4H-silicon carbide, biaxial ε∥ = +2%, (112̄0) plane; GW (G₀W₀@PBE); calculated band gap: 2.80 eV [lab value: unstrained SiC (4H, P63mc): band gap = 3.26 eV (indirect)]
cubic Laves phase SrPd₂; GGA-PBEsol; density: 8.474 g/cm³; mean distance to the nearest neighbour: 2.909 Å; lattice constant a: 7.781 Å; mean distance from the Sr site to its 16 nearest neighbours: 3.262 Å [lab value: density = 8.474 g/cm³ (Cu2Mg type (C15)), a = 7.8 Å (Cu2Mg type (C15), X-ray diffraction)]
LiSbS₃ in R3c; HSE06@PBE; calculated smallest direct gap: 1.249 eV
ZrTiSiGe in Pm, at 12 GPa; GGA-PBEsol; longest distance from Ge to its first shell of neighbours: 3.188 Å; change in volume: -7.987 %
Cs₄BiNbBr₁₂ in R3̄m, at the lattice parameters of Cs₄BiNbI₁₂; GGA-PBE; hole mass (harmonic mean over directions): 3.867 m_e
B3 hafnium nitride, biaxial ε∥ = +1.2%, (001) plane; PW91; density of states within about 0.2 eV of the Fermi level: 0.333 states/eV per atom; mean Fermi velocity: 7.245 10⁵ m/s; energy relative to the unstrained cell: 3.872 meV/atom; mean in-plane stress, positive in tension: 3.533 GPa
Ga₆Se₅S in Cm; PBE+D3(BJ); formation energy: -0.59 eV/atom
Ni in Im-3m, at 4.5 GPa; r²SCAN; volume: 10.4 Å³/atom [lab value: Ni (Fm-3m) at ambient pressure: volume = 10.94 Å³/atom (293 K, diffraction)]
MnPS₃ (manganese phosphorus trisulfide) in C2/m, under uniaxial strain of +2.25% in the [010] direction; PBE0; calculated smallest direct gap: 3.767 eV [lab value: unstrained MnPS3 (C2/m): band gap = 3.0 eV]
WMo₃ in Cmmm, uniaxial strain ∥ [010]: -4.5%, transverse dimensions constant; r²SCAN (remark: doubtful); energy relative to the unstrained cell: 47.40 meV/atom
La₂ZnSnO₆ in P4/mmm; GGA-PBEsol; density: 7.207 g/cm³; mean distance to the nearest neighbour: 2.128 Å; lattice constant a: 3.981 Å; lattice constant c: 8.111 Å; mean distance from the Sn site to its 6 nearest neighbours: 1.998 Å
TiNbRu₂ in Pmma, biaxial ε∥ = +2%, (001) plane; SCAN; calculated band gap: 0.00 eV
HfZrO₄ (HZO) in Cmmm; GGA-PBE; formation energy: -3.43 eV/atom
HfWCN in R3m, at 15 GPa; GGA-PBE; lattice constant a: 3.123 Å; lattice constant c: 15.24 Å; density: 15.03 g/cm³; mean distance to the nearest neighbour: 2.177 Å; shortest distance from Hf to its first shell of neighbours: 2.214 Å; longest distance from Hf to its first shell of neighbours: 2.246 Å
B₅N₂P₃ in Imm2, biaxial ε∥ = +3%, (010) plane; GGA-PBEsol; calculated band gap: 0.63 eV
CoGa₃ in P4₂/mnm, under uniaxial strain of -1.5% in the [001] direction; r²SCAN (remark: doubtful: the average over energy may be far from the value at the Fermi level itself, and can even change the other way); density of states within about 0.4 eV of the Fermi level: 0.298 states/eV per atom